| formula | symmetry | system | lab value | theory | remark | result |
|---|---|---|---|---|---|---|
| InGa3P3Sb | R3m | - | - | SevenNet-0 (machine-learned potential) | - | frequency of the lowest Γ-point optical mode (negative values denote imaginary frequencies) 37.13 cm-1 |
| Ni2NbPO7 | Cm | - | - | r²SCAN | not the ground state; without LO-TO splitting | maximum zone-center phonon frequency (no LO-TO splitting) 1089 cm-1 |
| BeCdSe2 | P-4m2 | - | - | GGA-PBEsol | - | mean κ_lat (T = 300 K) 10.49 W/mK; basal-plane (⊥ c) lattice thermal conductivity at room temperature 11.74 W/mK; phonon thermal conductivity along the c-axis at room temperature 7.989 W/mK; κl,avg (300 K, no isotope scattering) 11.06 W/mK |
| Sn2As2Te5 | P-3m1 | +1% biaxial strain in the (0001) plane | - | revPBE0 | doubtful | calculated direct gap Eg,dir 0.775 eV |
| TaNi2Pb | Fm-3m | - | - | LDA | - | calculated bandgap 0.00 eV |
| Sc3Se2S | Immm | under uniaxial strain of -1% in the [001] direction | - | SevenNet-0 (machine-learned potential) | without LO-TO splitting | maximum zone-center phonon frequency (no LO-TO splitting) 264 cm-1 |
| Cs6OS2 | P-3m1 | - | - | r²SCAN | - | εs 20.8 |
| ordered InBr2I0.5Cl0.5 | Cm | - | - | r2SCAN+D3(BJ) | doubtful | harmonic average of the effective mass of holes over crystal directions 2.324 m0 |
| In3Al2P2Sb3 | R3m | on the lattice of In3Al2As2Sb3 | - | r²SCAN | - | frequency of the lowest Γ-point optical mode (negative values denote imaginary frequencies) 29.41 cm-1 |
| Ba2Nb2O7 | C2/m | under uniaxial strain of -3% in the [010] direction | - | evGW0@r2SCAN | - | calculated bandgap 5.93 eV |
| sulphur | Cmcm | - | S (Fddd): volume = 25.52 Å³/atom (diffraction) | PET-OMat-S+D3(BJ) (machine-learned potential) | doubtful: it relaxed to a cell whose proportions differ from the given one's by over 8% | mean atomic volume 22.6 Å³ per atom |
| Ni2AuGa | P4/mmm | ε_biax = +1.2% in the (001) plane | - | r²SCAN | without LO-TO splitting | maximum zone-center phonon frequency (no LO-TO splitting) 235 cm-1 |
| CsRbSbF5 | Amm2 | +1.6% biaxial strain in the (100) plane | - | r²SCAN | - | εs 7.3 |
| magnesium cyanamide | P63/mmc | strained +0.75% in shear between [1-100] and [11-20] | - | r²SCAN | - | frequency of the lowest Γ-point optical mode (negative values denote imaginary frequencies) 35.54 cm-1; mean κ_lat (T = 300 K) 22.32 W/mK; basal-plane (⊥ c) lattice thermal conductivity at room temperature 23.01 W/mK; κl,avg (300 K, no isotope scattering) 23.03 W/mK |
| lead(IV) oxide | C2/m | - | PbO2 (β, P42/mnm): density = 9.375 g/cm³ (single crystal) | r²SCAN | - | cell parameter a 15.59 Å; cell length b 3.396 Å; length of lattice vector c 5.021 Å; density ρ 9.005 g cm⁻³; average distance from each atom to its closest neighbor 2.164 Å; β angle of the conventional unit cell 95.07 ° |
| Zr2VMo3N6 | P312 | - | - | PET-OMat-S (machine-learned potential) | - | mean atomic volume 10.6 Å³ per atom |